DFT results

[r2SCANh] BaOSZn (Cmcm, No. 63): calculated least direct gap = 3.70 eV, density = 5.35 g/cm³, energy above competing phases = -12 meV/atom
[DFT (PBE)] Br2Ni (R-3m, No. 166): calculated least direct gap = 1.05 eV [expt.: band gap 3.5 eV (single crystal, 100 K, photoconductivity)]
[HSEsol] Ge3S4Te2 (Fdd2, No. 43): calculated least direct gap = 2.40 eV, calculated band gap with spin-orbit coupling = 2.33 eV, density = 3.30 g/cm³, energy above competing phases = 33 meV/atom
[hybrid DFT (HSE06)] S2Si (P21/c, No. 14): calculated least direct gap = 4.17 eV